Simulation summary

According to SevenNet-l3i5 (machine-learned potential), TaNbAsP [Cm, no. 8] (remark: without LO-TO splitting) has a highest optical phonon frequency at Γ of 353 cm^-1.

At the PBEsol level, Ga2PAs [Pmn21, no. 31] (-1% isotropic strain within the (001) plane) shows a unit cell dimension a of 3.886 Å, a cell length b of 7.774 Å, a unit cell dimension c of 5.584 Å, a crystallographic density Dx of 4.830 g/cm^3, a mean nearest-neighbour distance of 2.367 Å and a shortest center-to-vertex distance in the As coordination polyhedron of 2.423 Å.

According to r²SCAN, In3NPAs [P3m1] has a V/N of 23 Å³ per atom.

At the PET-MAD-S 1.6 (machine-learned potential) level, CdTe (cadmium telluride) [P63/mmc, no. 194] shows a Hill shear modulus of 4.65 GPa, a Hill-averaged Young's modulus of 13.55 GPa, a relative energy vs. the wurtzite polymorph of 186.6 meV atom⁻¹, an isotropic Poisson ratio (VRH) of 0.455, a polycrystalline longitudinal sound velocity of 2.846 km s⁻¹ and an isotropic aggregate VS of 0.817 km s⁻¹. When CdTe (F-43m) is measured, the shear modulus is 13.9 GPa (polycrystal), the Young's modulus is 37.3 GPa and the longitudinal speed of sound is 3.08 km/s. When CdTe (zincblende, F-43m) is measured, the Poisson's ratio is 0.41 and the transverse speed of sound is 1.7 km/s (300 K).

At the PBE+U level, Ba2SrMn2O6 (barium strontium manganese oxide) [I4/mmm, no. 139] shows a V/N of 15 Å³ per atom.

At the PBE level, AlB2N3 [Cmc21, no. 36] ([010]–[001] shear strain: +2.4%) shows a mean nearest-neighbour distance of 1.616 Å, a shortest center-to-vertex distance in the B coordination polyhedron of 1.553 Å and a first-shell B bond distance (max.) of 1.652 Å.

At the optB88-vdW level, TaWS4 (tantalum tungsten sulfide) [P-6m2, no. 187] (ε = +1.6% along [11-20], all other strain components zero) shows a calculated E_gap of 0.0 eV.

At the rigid-ion Morse (force field) level, MgZn3O4 [P3m1] (-3.6% biaxial strain in the (11-20) plane) shows a V/N of 11 Å³ per atom.

According to PBEsol, Ga3Li [Pm-3m] (-2.4% biaxial strain in the (111) plane) has an electronic DOS in a window of about ±0.2 eV centered on the Fermi energy of 0.329 states/eV per atom, a strain energy per atom of 5.459 meV atom⁻¹ and a ⟨σ∥⟩ (tension positive) of -2.531 GPa.

According to PBE, α-NaS (-1% isotropic strain within the (0001) plane) has a unit cell dimension a of 7.594 Å, a unit cell dimension c of 5.404 Å, a crystallographic density Dx of 2.032 g/cm^3, a mean nearest-neighbour distance of 2.513 Å, a shortest center-to-vertex distance in the Na coordination polyhedron of 2.840 Å and a first-shell Na bond distance (max.) of 2.936 Å. Measurements on unstrained NaS (α, Na2O2 type, P-62m) find a = 7.629, c = 5.394 Å (X-ray diffraction) and a density of 2.01 g/cm³.

At the SevenNet-l3i5 (machine-learned potential) level, Ba3TaTi2O9 (barium tantalum titanium oxide) [Cmmm, no. 65] (-1% strain applied along the [001] axis) shows a strain energy per atom of 0.981 meV atom⁻¹ and a uniaxial tensile stress (negative in compression) of -2.332 GPa.

According to PBE, TaNbN2 (tantalum niobium nitride) [Fdd2, no. 43] has an electronic DOS in a window of about ±0.4 eV centered on the Fermi energy of 0.090 states/eV per atom.

According to MACE-MPA-0+D3(BJ) (machine-learned potential), GaAl2B2As5 [Imm2, no. 44] (-1% strain applied along the [100] axis) has a V/N of 19 Å³ per atom.

At the SevenNet-l3i5 (machine-learned potential) level, MgCo6Ge6 (magnesium cobalt germanide) [P6/mmm, no. 191] (+1% isotropic strain within the (10-10) plane) shows a V/N of 13 Å³ per atom. Experimentally, unstrained MgCo6Ge6 (P6/mmm) has a volume of 13.27 Å³/atom (diffraction).

According to PBEsol, Cd2Mg6S5Se3 [P3m1, no. 156] (+3% isotropic strain within the (0001) plane) has a V/N of 25 Å³ per atom.

According to optB88-vdW, Cs5Cl3Br2 [Immm] (remark: doubtful) has an orientationally averaged effective hole mass (harmonic average) of 1.512 m₀.